[GGA-PBEsol] Ta3Cr (space group P4/mmm), -1% biaxial strain in the (100) plane (remark: without LO-TO splitting): top zone-centre optical mode = 262 cm^-1
[GGA-PBEsol] PbBa2SrTeSe3 (space group No. 6): Debye temperature from elastic constants = 202.8 K
[LDA] RbCsTe (space group No. 131): mean electronic dielectric constant ε_∞ = 3.626, mean long-wavelength refractive index = 1.904, linear birefringence (e-ray index minus o-ray index) = 0.000, minimum optical phonon frequency ω_min at the Γ point (imaginary modes negative) = 40.83 cm^-1
[GGA-PBEsol] ThCr2Si2-type LaCo2P2 (space group I4/mmm): D(E) averaged from about 0.2 eV below to about 0.2 eV above E_F = 0.759 states/eV per atom, spin polarisation of the electronic states near the Fermi level = 32.56 %, maximum atom-resolved spin moment = 0.287 Bohr magnetons; vs measured: ordered moment 0.46 μB (single crystal, for Co, 2 K, spontaneous magnetisation per Co)
[DD-RSH-CAM] GaAlN2 (space group Pmn21), -1.5% biaxial strain in the (001) plane: calculated direct band gap = 4.970 eV
[PET-OMat-S (machine-learned potential)] Ni2V3 (space group No. 139), -1% uniaxial strain along [001]: minimum optical phonon frequency ω_min at the Γ point (imaginary modes negative) = 111.6 cm^-1
[PET-OMat-S (machine-learned potential)] Zr3N2 (space group No. 166), at 3 GPa: minimum optical phonon frequency ω_min at the Γ point (imaginary modes negative) = 110.4 cm^-1
[HSE] La4Sr3O9 (space group No. 155), on the lattice of Ba3La4O9: calculated E_gap = 4.43 eV
[r²SCAN] HgCdMg2Te4 (space group No. 156), -1% biaxial strain in the (0001) plane: strain energy per atom = 1.535 meV per atom, mean biaxial stress (tension positive) = -0.716 GPa
[r²SCAN] Be2CuAlTe4 (space group I-42m): E_f = -0.43 eV atom⁻¹
[PBEsol+DMFT] L12 PtFe3, +2.4% biaxial strain in the (110) plane, other dimensions held: largest lasting magnetic moment of any d shell in the paramagnetic regime = 2.507 Bohr magnetons, largest instantaneous d-electron local moment = 2.769 Bohr magnetons
[LDA] SrBaNBr (space group No. 160): volume = 24.8 Å3/atom
[DD-RSH-CAM] Zn2Mg2STe3 (space group No. 25): calculated E_gap = 2.51 eV
[vdW-DF-cx] ZrHf2C3 (space group No. 139) (remark: doubtful: it includes the strain energy of another functional's geometry): E_f = -1.06 eV atom⁻¹
[GGA-PBEsol] PtRh2Zn (space group No. 139): calculated E_gap = 0.00 eV
[AM05] BaO3 (space group No. 41): electron effective mass m* = 1.33 m_e